Calculated properties

compound  space group  functional  result  lab value
BiCuOS  C2221  DFT-r2SCAN  per-atom electron population of the occupied Bi(6s) states 1.8; band center ε_6s − E_VBM of occupied Bi states -9.85 eV; per-atom electron population of the occupied Bi(6p) states 1.5; band center ε_6p − E_VBM of occupied Bi states -4.72 eV; per-atom electron population of the occupied Cu(3d) states 9.7; band center ε_3d − E_VBM of occupied Cu states -2.06 eV  -
rhombohedral SrNi3(CO3)4  R32, rhombohedral  r²SCAN+U  compression modulus 123 GPa  -
monoclinic C12H14N2NiO4  C2/c, monoclinic  r²SCAN+rVV10  compression modulus 38 GPa  -
monoclinic C7H9BrCuN  C2/c, monoclinic  r²SCAN+rVV10 shifted to the HSE06 gap  refractive index at 589 nm nearly normal to the bc plane 1.70; index of refraction along b at a wavelength of 589 nm 1.94; principal refractive index at 589 nm (axis inclined 8° to c) 1.96  -
orthorhombic BiMnSe2Br  Pnma, orthorhombic  r²SCAN+rVV10  B/G 1.78; speed of longitudinal sound waves 3.31 km/s; shear sound velocity 1.87 km/s; average sound velocity 2.08 km/s; θD 211 K; theoretical minimum κL 0.45 W m-1 K-1  -
HfTi4Cu  P4/mmm  DFT-r2SCAN  density of states at the Fermi level with spin-orbit coupling 0.92 per eV per atom; binding energy per atom relative to free atoms (SOC included) 4.75 eV/atom  -
orthorhombic Cs2PdCl2F2  Cmmm, orthorhombic  r²SCAN+rVV10  CBM effective mass 1.40 m0  -
argyrodite Cu8SiSe6  Pmn21, orthorhombic  r²SCAN shifted to the HSE06 gap  calculated E_onset − Eg 0.07 eV; direct absorption onset at α = 10 μm⁻¹ 2.48 eV; α at 589 nm (direct transitions only) 5.0 per μm; theoretical maximum power conversion efficiency of a 0.5 μm thick solar cell from direct absorption 30.6 %  -
orthorhombic MgRhGa2  Cmcm, orthorhombic  DFT-r2SCAN  average partial charge on magnesium by Bader partitioning 1.59 e; average partial charge on rhodium by Bader partitioning -1.41 e; average partial charge on gallium by Bader partitioning -0.09 e  -
monoclinic C6H14O5  P21, monoclinic  r²SCAN+rVV10  calculated band gap Eg 5.91 eV  -
triclinic SrCa2CuF8  P-1, triclinic  DFT-r2SCAN  elastic stiffness constant C44 28.9 GPa; elastic stiffness constant C55 39.7 GPa; elastic stiffness constant C66 25.4 GPa; elastic stiffness constant C14 7.0 GPa; elastic stiffness constant C15 -5.6 GPa; elastic stiffness constant C16 10.7 GPa  -
C10H10Br6N2O2U  P-1  r²SCAN+rVV10  per-atom electron population of the occupied U(5f) states 2.7; band center ε_5f − E_VBM of occupied U states -1.68 eV; per-atom electron population of the occupied C(2p) states 2.7; band center ε_2p − E_VBM of occupied C states -5.16 eV; per-atom electron population of the occupied O(2p) states 4.4; band center ε_2p − E_VBM of occupied O states -2.76 eV  -
trigonal TiNi3Al2  P-3m1, trigonal  DFT-r2SCAN  volume 12.3 Å³ per atom  -
rhombohedral CsAmTe2  R-3m, rhombohedral  r²SCAN+rVV10  CIELAB lightness 51; a* coordinate in CIELAB color space 7; CIELAB b* 1; chroma (C*ab) 7  -
monoclinic C16H12N2O  P21, monoclinic  r²SCAN+rVV10  average partial charge on carbon by Bader partitioning 0.12 e; average partial charge on hydrogen by Bader partitioning 0.06 e; average partial charge on oxygen by Bader partitioning -1.19 e; average partial charge on nitrogen by Bader partitioning -0.74 e  -
cubic EuTiO3  Pm-3m, cubic  DFT-r2SCAN  compression modulus 196 GPa  bulk modulus 180.9 GPa (cubic perovskite, powder, 300 K, high-pressure x-ray diffraction)